| Compound | Symmetry | experimental value | Functional | Volume [Å³ per atom] |
|---|---|---|---|---|
| Nb3CuO8 | C2/c | Nb3CuO8 (P21/c): volume 11.67 Å³/atom (diffraction) | r2SCAN+D3(BJ) | 11.5 |